rhombohedral TiCrCN (space group R3m), biaxially strained by +2% in the (0001) plane by DFT-PBEsol (remark: not the ground state) → lattice constant a 3.019 Å, lattice constant c 13.99 Å, density 5.681 g/cm³, mean distance to the nearest neighbour 2.067 Å, shortest distance from N to its first shell of neighbours 2.099 Å, longest distance from N to its first shell of neighbours 2.114 Å
2H-WTe₂ by DFT-HSE06 → calculated smallest direct gap 1.504 eV
kappa-Al₂O₃, biaxially strained by +1.2% in the (010) plane by rigid-ion Morse (force field) → volume 8.8 Å³ per atom [expt.: unstrained Al2O3 (Pna21): volume = 8.97 Å³/atom (diffraction)]
rhombohedral Zr₂Ba₂Ge₃O₁₂ (space group R3̄) by rigid-ion Morse (force field) (remark: without LO-TO splitting) → highest zone-center phonon frequency 875 cm⁻¹
zinc-blende ZnS (space group F-43m) by DFT-r2SCAN → calculated smallest direct gap 2.738 eV [expt.: band gap = 3.66 eV (zincblende, 300 K)]
Pb2Zr7O16 (space group R-3) by MACE-MPA-0 (machine-learned potential) → shear modulus (Hill average) 70.81 GPa, Young's modulus (Hill average) 187.9 GPa, elastic constant C11 269.9 GPa, elastic constant C12 142.8 GPa, elastic constant C13 129.8 GPa, elastic constant C33 285.4 GPa
rhombohedral Ge₂BiSbS₅ (space group R3m) by optB88-vdW (remark: doubtful: so small a gap may close between the k-points) → calculated band gap 0.09 eV
mohite (SnCu₂S₃), +2.4% biaxial strain parallel to (001), zero out-of-plane strain by WC → calculated band gap 0.00 eV